Simulation summary

Compound	Space group	Case	Theory	Volume [Å^3/atom]	experiment
Bi2O2Se	I4/mmm	-	PBE+D3(BJ)	18.4	volume = 18.49 Å³/atom (diffraction)
L21 Zn2AgAu	-	-	DFT-PBE	16.1	volume = 15.60 Å³/atom (diffraction)
PtCoSi2	P21/m	-	SevenNet-l3i5 (machine-learned potential)	13.5	-
barium zirconium titanium oxide Ba2ZrTiO6	P4/mmm	P4/mmm symmetry prior to optimization	rigid-ion Morse (force field)	13.8	-
Cd8S3Se5	R3m	-	Stillinger-Weber (force field)	26.6	-
In-Al-Bi compound InAlBi2	R-3m	-	DFT (LDA)	27.4	-
β-Si3N4	-	biaxially strained by +1% in the (10-10) plane	DFT-PBE	10.8	unstrained Si3N4 (P63/m): volume = 10.39 Å³/atom (200 K, diffraction)
MgSnGe2N4	Cm	biaxially strained by +1.2% in the (001) plane	DFT-PBEsol	13.5	-